First-principles data

At the PBE level, W5GeSi9 in Fmm2 shows a unit-cell parameter a of 4.587 Å, a lattice parameter b of 22.93 Å, a c-axis lattice parameter of 7.904 Å, a D_calc of 9.945 g/cm³ and a ⟨dNN⟩ of 2.611 Å.
At the PBEsol level, ordered Si0.5Sn0.5 in Pmma ((001)-plane biaxial strain: -1.6%) shows a unit-cell parameter a of 4.087 Å, a lattice parameter b of 4.181 Å, a c-axis lattice parameter of 6.111 Å, a D_calc of 4.668 g/cm³, a ⟨dNN⟩ of 2.490 Å and a d_min(Si–first shell) of 2.407 Å.
According to PBE, InGaTe2 in I222 (-2% biaxial strain in the (010) plane) has a unit-cell parameter a of 6.866 Å, a lattice parameter b of 8.536 Å, a c-axis lattice parameter of 8.320 Å, a D_calc of 5.990 g/cm³, a ⟨dNN⟩ of 2.894 Å and a d_min(Ga–first shell) of 2.690 Å.
At the PBEsol level, Zn2SSe in Cm shows a unit-cell parameter a of 14.41 Å, a lattice parameter b of 3.883 Å, a c-axis lattice parameter of 9.268 Å, a D_calc of 4.827 g/cm³, a ⟨dNN⟩ of 2.353 Å and a β (conventional cell) of 105.7 deg.
According to LDA, tantalum vanadium oxide (Ta3VO10) in Pm (at p = 3 GPa) has a unit-cell parameter a of 6.472 Å, a lattice parameter b of 3.692 Å, a c-axis lattice parameter of 7.508 Å, a D_calc of 7.104 g/cm³, a ⟨dNN⟩ of 1.859 Å and a d_min(Ta–first shell) of 1.845 Å.
According to PBEsol, ordered Ga0.5Al0.5N in R-3m ((0001)-plane biaxial strain: +2%) has a unit-cell parameter a of 2.984 Å, a c-axis lattice parameter of 14.26 Å, a D_calc of 5.651 g/cm³, a ⟨dNN⟩ of 2.079 Å, a d_min(N–first shell) of 2.065 Å and a first-shell N bond distance (max.) of 2.121 Å.
At the PBE level, Al2AsSb in R3m (+1% biaxial strain in the (11-20) plane) shows a unit-cell parameter a of 4.257 Å, a c-axis lattice parameter of 20.96 Å, a D_calc of 3.825 g/cm³, a ⟨dNN⟩ of 2.553 Å, a d_min(As–first shell) of 2.504 Å and a first-shell As bond distance (max.) of 2.577 Å.
According to r2SCAN, Hf3Al3C5 in P63/mmc (+1% biaxial strain in the (0001) plane) has a unit-cell parameter a of 3.352 Å, a c-axis lattice parameter of 27.26 Å, a D_calc of 8.470 g/cm³, a ⟨dNN⟩ of 2.136 Å, a d_min(C–first shell) of 1.935 Å and a first-shell C bond distance (max.) of 2.363 Å.
According to PBEsol, NiVAsO6 in Cc has a unit-cell parameter a of 9.910 Å, a lattice parameter b of 8.844 Å, a c-axis lattice parameter of 5.466 Å, a D_calc of 4.136 g/cm³, a ⟨dNN⟩ of 1.719 Å and a β (conventional cell) of 109.9 deg.
At the PBEsol level, ordered PtGe0.25Si0.75 in Pm (uniaxial [100] strain of -1.2%) shows a unit-cell parameter a of 5.562 Å, a lattice parameter b of 3.641 Å, a c-axis lattice parameter of 5.990 Å, a D_calc of 12.83 g/cm³, a ⟨dNN⟩ of 2.426 Å and a d_min(Ge–first shell) of 2.497 Å.
At the r2SCAN level, Li3VO4 in Pnma (+3% uniaxial strain along [001]) shows a unit-cell parameter a of 10.73 Å, a lattice parameter b of 6.252 Å, a c-axis lattice parameter of 5.199 Å, a D_calc of 2.584 g/cm³, a ⟨dNN⟩ of 1.803 Å and a d_min(O–first shell) of 1.712 Å.
At the PBE level, zirconium nickel silicide (ZrNiSi2) in Pmn2_1 shows a unit-cell parameter a of 3.877 Å, a lattice parameter b of 5.720 Å, a c-axis lattice parameter of 5.228 Å, a D_calc of 5.904 g/cm³, a ⟨dNN⟩ of 2.466 Å and a d_min(Ni–first shell) of 2.365 Å.
At the PBE level, SnGe2Te3 in I4/mmm shows a unit-cell parameter a of 4.347 Å, a c-axis lattice parameter of 18.41 Å, a D_calc of 6.175 g/cm³ and a ⟨dNN⟩ of 2.981 Å.
At the PBE level, ordered WGe0.6Si1.4 in Fmm2 (uniaxial [100] strain of +1%) shows a unit-cell parameter a of 4.664 Å, a lattice parameter b of 23.07 Å, a c-axis lattice parameter of 7.977 Å, a D_calc of 10.32 g/cm³, a ⟨dNN⟩ of 2.616 Å and a d_min(Ge–first shell) of 2.610 Å.
According to PBEsol, TiSe2O6 in P2_1/c ((001)-plane biaxial strain: +1.6%) has a unit-cell parameter a of 4.843 Å, a lattice parameter b of 8.492 Å, a c-axis lattice parameter of 6.775 Å, a D_calc of 3.896 g/cm³, a ⟨dNN⟩ of 1.741 Å and a d_min(O–first shell) of 1.712 Å. As measured, TiSe2O6 (P21/c) has a = 4.741, b = 8.255, c = 6.755 Å (crystal structure determination, on the paper's own axes).
At the PBE+U level, rubidium silver iron fluoride (Rb2AgFe3F12) in C2/m shows a unit-cell parameter a of 12.86 Å, a lattice parameter b of 7.588 Å, a c-axis lattice parameter of 7.465 Å and a β (conventional cell) of 124.2 deg.
According to PBEsol, ordered Ge0.5Si2.5N4 in F-43m has a unit-cell parameter a of 7.818 Å, a D_calc of 4.519 g/cm³ and a ⟨dNN⟩ of 1.834 Å.
At the PBE level, GeBi2S2Te2 in Imm2 shows a unit-cell parameter a of 5.754 Å, a lattice parameter b of 6.190 Å, a c-axis lattice parameter of 12.20 Å, a D_calc of 6.193 g/cm³ and a ⟨dNN⟩ of 2.674 Å.
According to rev-vdW-DF2, TiPt4Te6Se4 in P3m1 has a unit-cell parameter a of 3.909 Å, a c-axis lattice parameter of 26.88 Å, a D_calc of 8.914 g/cm³, a ⟨dNN⟩ of 2.656 Å, a d_min(Te–first shell) of 2.654 Å and a first-shell Te bond distance (max.) of 2.798 Å.
According to PBE, TiIrO4 in Pmmm has a unit-cell parameter a of 3.087 Å, a lattice parameter b of 6.456 Å, a c-axis lattice parameter of 6.538 Å, a D_calc of 7.748 g/cm³, a ⟨dNN⟩ of 1.979 Å and a d_min(O–first shell) of 1.961 Å.
At the r2SCAN level, cerium cadmium copper oxide (CeCdCuO4) in I4mm (uniaxial [110] strain of +0.5%) shows a unit-cell parameter a of 3.882 Å, a c-axis lattice parameter of 11.68 Å, a D_calc of 7.176 g/cm³, a ⟨dNN⟩ of 2.121 Å, a d_min(Cu–first shell) of 1.945 Å and a first-shell Cu bond distance (max.) of 1.945 Å.
According to LDA, ordered Zn0.5Cd0.5Te in P-4m2 ((001)-plane biaxial strain: +3.6%) has a unit-cell parameter a of 4.513 Å, a c-axis lattice parameter of 5.934 Å, a D_calc of 5.949 g/cm³, a ⟨dNN⟩ of 2.669 Å, a d_min(Te–first shell) of 2.636 Å and a first-shell Te bond distance (max.) of 2.768 Å.
At the r2SCAN level, Li4Co3OF8 in Cm ((100)-plane biaxial strain: +1%) shows a unit-cell parameter a of 9.535 Å, a lattice parameter b of 2.848 Å, a c-axis lattice parameter of 11.40 Å, a D_calc of 4.083 g/cm³, a ⟨dNN⟩ of 2.001 Å and a d_min(F–first shell) of 1.939 Å.
According to PBEsol, intermetallic Co3CuIn2 in P-6m2 (at p = 12 GPa) has a unit-cell parameter a of 4.203 Å, a c-axis lattice parameter of 5.027 Å, a D_calc of 10.14 g/cm³, a ⟨dNN⟩ of 2.452 Å and an average Co-site bond length (first coordination sphere) of 2.675 Å.